Calculated properties

* monoclinic KScCd₂F₈ (Cm), under uniaxial strain of +1.5% in the [010] direction: PBE (remark: doubtful) lattice constant a 17.24 Å
* tetragonal ordered CdS₀.₄Se₀.₂Te₀.₄ (I4̄m2), under uniaxial strain of +1.2% in the [001] direction: PBE lattice constant a 4.425 Å, unit-cell parameter c 31.46 Å, density 5.178 g cm⁻³, average nearest-neighbor distance 2.688 Å, d_min(Te–first shell) 2.836 Å, longest Te–X distance (X = first-shell neighbor) 2.837 Å
* rhombohedral CoIrNi₂Si₈ (R3̄m), under uniaxial strain of -1% in the [0001] direction: PBEsol lattice constant a 3.850 Å, unit-cell parameter c 37.44 Å, density 6.148 g cm⁻³, average nearest-neighbor distance 2.312 Å, d_min(Ni–first shell) 2.305 Å, longest Ni–X distance (X = first-shell neighbor) 2.351 Å
* CrFe4Sb10 (P2/m): PBE lattice constant a 5.827 Å, b-axis length 3.281 Å, unit-cell parameter c 32.94 Å, ∠(a, c) of the conventional cell 90.10 °
* monoclinic Y₂GeSiO₇ (Pm): PBE lattice constant a 5.209 Å, b-axis length 8.155 Å, unit-cell parameter c 7.521 Å, density 4.317 g cm⁻³, average nearest-neighbor distance 1.785 Å, ∠(a, c) of the conventional cell 109.8 °
* rhombohedral InGaScAlO₆ (R3): PBEsol lattice constant a 5.169 Å, unit-cell parameter c 13.75 Å, density 5.520 g cm⁻³, average nearest-neighbor distance 1.965 Å, d_min(Ga–first shell) 1.965 Å, longest Ga–X distance (X = first-shell neighbor) 2.114 Å
* cubic aluminum antimonide (AlSb) (F4̄3m), biaxially strained by +3% in the (111) plane: PBEsol lattice constant a 6.260 Å, density 4.033 g cm⁻³, average nearest-neighbor distance 2.676 Å, d_min(Sb–first shell) 2.676 Å, longest Sb–X distance (X = first-shell neighbor) 2.723 Å, strain along the (111) plane normal -1.619 % [experimental value: unstrained AlSb (F-43m): density = 4.26 g/cm³ (300 K); unstrained AlSb (sphalerite, F-43m): a = 6.136 Å (298 K)]
* 51R-silicon carbide: r²SCAN lattice constant a 3.078 Å, unit-cell parameter c 128.4 Å, density 3.225 g cm⁻³, average nearest-neighbor distance 1.884 Å, d_min(C–first shell) 1.883 Å, longest C–X distance (X = first-shell neighbor) 1.893 Å [experimental value: a = 3.08, c = 129 Å (51R), density = 3.218 g/cm³ (51R, 300 K)]
* antiperovskite Ti₃InN: PBEsol lattice constant a 4.149 Å, density 6.334 g cm⁻³, average nearest-neighbor distance 2.246 Å [experimental value: a = 4.19 Å (perovskite), density = 6.15 g/cm³ (cubic, X-ray density)]
* tetragonal ordered InP₀.₅As₀.₅ (P4̄m2), under uniaxial strain of +3% in the [001] direction: PBEsol lattice constant a 4.190 Å, unit-cell parameter c 6.160 Å, density 5.153 g cm⁻³, average nearest-neighbor distance 2.585 Å, d_min(As–first shell) 2.630 Å, longest As–X distance (X = first-shell neighbor) 2.630 Å
* tetragonal ordered Hf₀.₅Zr₀.₅O₂ (P4̄m2), biaxially strained by +0.5% in the (001) plane: PBEsol lattice constant a 3.587 Å, unit-cell parameter c 5.143 Å, density 8.373 g cm⁻³, average nearest-neighbor distance 2.072 Å, d_min(Zr–first shell) 2.077 Å, longest Zr–X distance (X = first-shell neighbor) 2.077 Å
* monoclinic HfMoN₂O₂ (C2/m): r²SCAN lattice constant a 12.95 Å, b-axis length 3.915 Å, unit-cell parameter c 6.835 Å, density 6.703 g cm⁻³, average nearest-neighbor distance 1.910 Å, ∠(a, c) of the conventional cell 107.0 °
* trigonal ordered Sc₀.₅Ga₀.₂₅Al₀.₂₅N (P3m1), biaxially strained by -3% in the (0001) plane: PBEsol lattice constant a 3.218 Å, unit-cell parameter c 10.79 Å, density 4.165 g cm⁻³, average nearest-neighbor distance 1.958 Å, d_min(Ga–first shell) 1.962 Å, longest Ga–X distance (X = first-shell neighbor) 1.965 Å
* Ba3SrSn4O12 (Pmm2): PBEsol lattice constant a 5.803 Å, b-axis length 8.188 Å, unit-cell parameter c 5.828 Å, density 6.994 g cm⁻³, average nearest-neighbor distance 2.185 Å, d_min(Sr–first shell) 2.603 Å
* wurtzite gallium nitride (P6₃mc), at a pressure of 3 GPa: PBE lattice constant a 3.201 Å, unit-cell parameter c 5.215 Å, density 6.010 g cm⁻³, average nearest-neighbor distance 1.957 Å, d_min(Ga–first shell) 1.957 Å, longest Ga–X distance (X = first-shell neighbor) 1.964 Å [experimental value: GaN (hexagonal, P63mc) at ambient pressure: a = 3.18, c = 5.166 Å; GaN (wurtzite, P63mc) at ambient pressure: density = 6.1 g/cm³ (300 K)]
* orthorhombic ordered Hf₀.₅Ti₀.₅VO₄ (Cmm2), biaxially strained by -1% in the (010) plane: r²SCAN lattice constant a 6.423 Å, b-axis length 6.550 Å, unit-cell parameter c 5.936 Å, density 6.067 g cm⁻³, average nearest-neighbor distance 1.912 Å, d_min(V–first shell) 1.868 Å
* Eu3Al2P4 (C2/c): PBE+U lattice constant a 13.09 Å, b-axis length 10.14 Å, unit-cell parameter c 6.642 Å, ∠(a, c) of the conventional cell 90.70 °
* trigonal titanium disulfide (TiS₂) (P3̄m1), under uniaxial strain of -1.2% in the [11̄00] direction: PBE+D3(BJ) lattice constant a 3.331 Å, unit-cell parameter c 5.533 Å, density 3.473 g cm⁻³, average nearest-neighbor distance 2.399 Å, d_min(S–first shell) 2.399 Å, longest S–X distance (X = first-shell neighbor) 2.409 Å [experimental value: unstrained TiS2 (C6, P-3m1): density = 3.27 g/cm³; unstrained TiS2 (CdI2 type, P-3m1): a = 3.41 Å]
* monoclinic PtPd₂NiSi₄ (Pm), biaxially strained by -2.4% in the (001) plane: PBE lattice constant a 5.411 Å, b-axis length 3.401 Å, unit-cell parameter c 6.137 Å, density 8.513 g cm⁻³, average nearest-neighbor distance 2.389 Å, d_min(Si–first shell) 2.352 Å
* hexagonal silver aluminate (AgAlO₂) (P6₃/mmc), biaxially strained by +1.5% in the (0001) plane: PBEsol lattice constant a 2.925 Å, unit-cell parameter c 12.13 Å, density 6.166 g cm⁻³, average nearest-neighbor distance 1.973 Å, d_min(Ag–first shell) 2.086 Å, longest Ag–X distance (X = first-shell neighbor) 2.086 Å [experimental value: unstrained AgAlO2 (2H, P63/mmc): a = 2.896, c = 12.219 Å (single crystal, X-ray diffraction)]
* rhombohedral Si₅P₆O₂₅ (R3̄), biaxially strained by +2.4% in the (0001) plane: PBE lattice constant a 8.172 Å, unit-cell parameter c 24.00 Å, density 2.606 g cm⁻³, average nearest-neighbor distance 1.567 Å, d_min(Si–first shell) 1.607 Å, longest Si–X distance (X = first-shell neighbor) 1.806 Å
* orthorhombic TiTaGe₂ (Pmm2), biaxially strained by -1% in the (100) plane: PBEsol lattice constant a 2.998 Å, b-axis length 4.173 Å, unit-cell parameter c 5.107 Å, density 9.721 g cm⁻³, average nearest-neighbor distance 2.691 Å, d_min(Ge–first shell) 2.681 Å
* monoclinic Y₂Sc₂AlN₅ (Cm): PBEsol lattice constant a 10.12 Å, b-axis length 4.618 Å, unit-cell parameter c 7.166 Å, density 5.006 g cm⁻³, average nearest-neighbor distance 2.149 Å, ∠(a, c) of the conventional cell 133.7 °
* trigonal ordered Mg₀.₅Cd₀.₂₅Zn₀.₂₅O (P3m1), at a pressure of 1.5 GPa: LDA lattice constant a 3.273 Å, unit-cell parameter c 10.64 Å, density 4.888 g cm⁻³, average nearest-neighbor distance 1.964 Å, d_min(Zn–first shell) 1.933 Å, longest Zn–X distance (X = first-shell neighbor) 1.979 Å
* trigonal ordered Sn₀.₅Ge₀.₂₅Si₀.₂₅ (P3m1): PBEsol lattice constant a 4.253 Å, unit-cell parameter c 14.11 Å, density 5.082 g cm⁻³, average nearest-neighbor distance 2.564 Å
* CsY2CAs (P4mm): PBEsol lattice constant a 4.753 Å, unit-cell parameter c 7.438 Å, density 3.929 g cm⁻³, average nearest-neighbor distance 2.708 Å
* tetragonal Cu₂FCl (P4/mmm), at a pressure of 8 GPa: PBEsol lattice constant a 3.340 Å, unit-cell parameter c 4.426 Å, density 6.107 g cm⁻³, average nearest-neighbor distance 2.213 Å, d_min(F–first shell) 2.213 Å, longest F–X distance (X = first-shell neighbor) 2.361 Å
* trigonal ordered ScTe₀.₅Se₀.₅ (P3m1), biaxially strained by -0.8% in the (0001) plane: PBE+D3(BJ) lattice constant a 3.814 Å, unit-cell parameter c 22.52 Å, density 5.208 g cm⁻³, average nearest-neighbor distance 2.764 Å, d_min(Se–first shell) 2.602 Å, longest Se–X distance (X = first-shell neighbor) 2.804 Å
* rhombohedral InBi₃Te₃ (R3m), biaxially strained by +1% in the (0001) plane: PBE+D3(BJ) lattice constant a 4.353 Å, unit-cell parameter c 41.46 Å, density 8.233 g cm⁻³, average nearest-neighbor distance 3.095 Å, d_min(In–first shell) 2.995 Å, longest In–X distance (X = first-shell neighbor) 3.246 Å
* cubic Sc₃BSn (Pm3̄m), under uniaxial strain of +2% in the [111] direction: PBEsol lattice constant a 4.618 Å, density 4.459 g cm⁻³, average nearest-neighbor distance 2.495 Å, d_min(B–first shell) 2.309 Å, longest B–X distance (X = first-shell neighbor) 2.309 Å, average transverse strain -0.417 % [experimental value: unstrained Sc3BSn (Pm-3m): a = 4.571 Å (diffraction)]
* CrAlB3 (Cm): PBEsol lattice constant a 7.312 Å, b-axis length 2.940 Å, unit-cell parameter c 4.747 Å, density 4.136 g cm⁻³, average nearest-neighbor distance 1.942 Å, ∠(a, c) of the conventional cell 118.7 °
* Pt2CoNiSi4 (Pm): PBE lattice constant a 5.348 Å, b-axis length 3.485 Å, unit-cell parameter c 5.885 Å, density 9.387 g cm⁻³, average nearest-neighbor distance 2.354 Å, ∠(a, c) of the conventional cell 90.14 °